Calculated properties

r2SCAN meta-GGA predicts that CuGeTeO6 [C2/c] has a V/N of 10.8 Å^3/atom.
r²SCAN+rVV10 gives C32H22Cl2N2O4Pd [P-1] a V/N of 10.3 Å^3/atom.
r2SCAN meta-GGA gives ZnV4AsN2 [P-6m2] a V/N of 11.7 Å^3/atom.
r2SCAN meta-GGA gives K2Pb(SeO4)2 [R-3m] a V/N of 15.2 Å^3/atom.
r2SCAN meta-GGA predicts that the Sr-Ag-Zn compound Sr2Ag3Zn5 [Ibam] has a V/N of 21.2 Å^3/atom.
r²SCAN+rVV10 predicts that C17H14O3S [P-1] has a V/N of 9.9 Å^3/atom.
r2SCAN meta-GGA gives the strontium bismuth plutonium oxide SrBiPuO6 [P-31c] a V/N of 16.5 Å^3/atom.
r2SCAN meta-GGA predicts that the Rh-Pd-Ga-Al compound RhPdGaAl [P4mm] has a V/N of 13.9 Å^3/atom.
r2SCAN meta-GGA gives the Ti-Co compound Ti2Co [Fd-3m] a V/N of 14.6 Å^3/atom.
r2SCAN meta-GGA predicts that the cesium promethium molybdenum oxide CsPmMo2O8 [P-3m1] has a V/N of 22.2 Å^3/atom.
r²SCAN+rVV10 gives Y4AsTe2Se [P2/m] a V/N of 26.5 Å^3/atom.
r²SCAN+rVV10 predicts that the lithium thallium mercury fluoride LiTlHgF4 [P21/m] has a V/N of 15.2 Å^3/atom.
r2SCAN meta-GGA gives AmN [Fm-3m] a V/N of 15.7 Å^3/atom.
r²SCAN+rVV10 gives PuTlGe2Br8 [P-1] a V/N of 34.1 Å^3/atom.
r2SCAN meta-GGA predicts that the Pd-Bi compound Pd3Bi2 [Ibam] has a V/N of 20.6 Å^3/atom.
r²SCAN+rVV10 predicts that Sr3GeI8 [C222] has a V/N of 44.7 Å^3/atom.
r2SCAN meta-GGA predicts that the W-Rh compound W2Rh [I4/mmm] has a V/N of 15.1 Å^3/atom.
r2SCAN meta-GGA predicts that the bismuth osmium oxide Bi2OsO6 [P-1] has a V/N of 13.0 Å^3/atom.
r2SCAN meta-GGA predicts that the La-Ru-Zn compound LaRuZn3 [P21/m] has a V/N of 17.9 Å^3/atom.
r²SCAN+rVV10 gives C20H18S2 [Cmc21] a V/N of 9.8 Å^3/atom.
r²SCAN+U predicts that the cesium strontium neptunium oxide Cs2Sr2NpO6 [C2/m] has a V/N of 21.4 Å^3/atom.
r2SCAN meta-GGA gives the potassium cadmium fluoride K5Cd3F12 [P-62m] a V/N of 17.0 Å^3/atom.
r2SCAN meta-GGA gives the copper iridium oxide CuIr2O6 [P321] a V/N of 10.1 Å^3/atom.
r2SCAN meta-GGA gives the Ca-Pd-In compound Ca6Pd2In [Immm] a V/N of 29.4 Å^3/atom.
r2SCAN meta-GGA predicts that V [Fddd] has a V/N of 13.4 Å^3/atom. Experiment gives V (Im-3m) a volume of 13.88 Å³/atom (diffraction).
r2SCAN meta-GGA gives YTiCo [P4/nmm] a V/N of 18.9 Å^3/atom.
r²SCAN+rVV10 predicts that C18H14HgN4S2 [P-1] has a V/N of 10.5 Å^3/atom.
r2SCAN meta-GGA gives the Y-Cu-In compound YCuIn4 [Cmcm] a V/N of 22.5 Å^3/atom.
r2SCAN meta-GGA gives Ag5Se [Cmmm] a V/N of 18.1 Å^3/atom.
r2SCAN meta-GGA gives the Sr-Cu-Sn compound Sr4CuSn8 [Pmm2] a V/N of 30.8 Å^3/atom.
r2SCAN meta-GGA gives EuRa6Cl2F12 [P-6] a V/N of 20.6 Å^3/atom.
r²SCAN+rVV10 predicts that SeS2 [C2] has a V/N of 27.0 Å^3/atom.